* InAlSb2 (P-4m2): HSE06, on the structure from r2SCAN+rVV10, of the electrons alone, at long wavelengths Δn (HSE06) 0.003, HSE06 refractive index 3.380
* ZrCuKTe₃ (#63), temperature: 300: scattering in proportion to the density of states in r2SCAN with spin-orbit coupling undoped Seebeck coefficient at 300 K (scattering rate proportional to the DOS) 52 μV/K
* barium gallate (#40), temperature: 300: Boltzmann equation in PET-MAD, on a structure that the potential relaxed and DFT didn't off-diagonal fraction κ_OD/κ_L at 300 K (phonon Boltzmann transport, MLFF) 22 %, Γ_4ph/Γ_total of heat-carrying modes (300 K, BTE, ML potential) 13 %, κ-weighted median phonon MFP (MLIP, BTE, 300 K) 9.1 nm
* CrSiP (#12): DFT (r2SCAN) calculated band-gap energy 0.09 eV
* RbNaZn2P2 (Pmma): r2SCAN+rVV10 lowest optical phonon frequency 32 cm-1, maximum phonon frequency ω_max at Γ (with NAC) 385 cm-1, frequency ω for in-phase motion of sodium and its periodic copies 105 cm-1
* AuCu3-type lanthanum tristannide: DFT (r2SCAN) E_f -0.55 eV atom⁻¹; vs lab value: formation enthalpy = -253.6 kJ/mol
* SrAu2Si2 (I4/mmm), element: Au: PBEsol, harmonic minimum PBEsol ω_opt at Γ (< 0 if imaginary) 51 cm-1, GGA-PBEsol frequency of the top Gamma-point phonon excluding the LO shift 273 cm-1, min ω_ph(q) over cell-doubling q (PBEsol, < 0 if imaginary) 35 cm-1, GGA-PBEsol frequency of the leading phonon instability (negative, 0 if absent) 0 cm-1, maximum phonon frequency (PBEsol) 290 cm-1, ⟨ω_ph⟩ from PBEsol 152 cm-1
* Cu₂SiS₃ (#44): hybrid DFT (HSE06) calculated band-gap energy 1.22 eV; vs lab value: Cu2SiS3 (Cc): band gap = 2.56 eV (powder)
* ZrSeS (#156), carriers: electrons, per-atom: 0.1: DFT (r2SCAN) SC transition temperature (r2SCAN, electron-doped, 0.1 e⁻/atom) 0.9 K, anisotropic T_c at a doping of 0.1 electrons per atom (r2SCAN) 1.0 K, r2SCAN electron-phonon coupling constant λ at a doping of 0.1 electrons per atom 0.42, α²F-weighted log-average phonon energy from r2SCAN with 0.1 excess electrons per atom 15.6 meV
* Sn₃SF₄ (#146): hybrid DFT (HSE06) calculated E_g^dir 2.82 eV
* TlBa₂NaPo₄ (#121): r2SCAN+rVV10 total magnetic moment per atom 0.00 μB/atom
* Ga₂BaSiSe₆ (#1): DFT (r2SCAN) mass density 4.80 g/cc, energy above the convex hull of competing phases -1 meV atom⁻¹, crystal binding energy relative to isolated atoms 3.81 eV atom⁻¹; vs lab value: Ga2BaSiSe6 (trigonal, R3): density = 4.984 g/cm³ (X-ray density)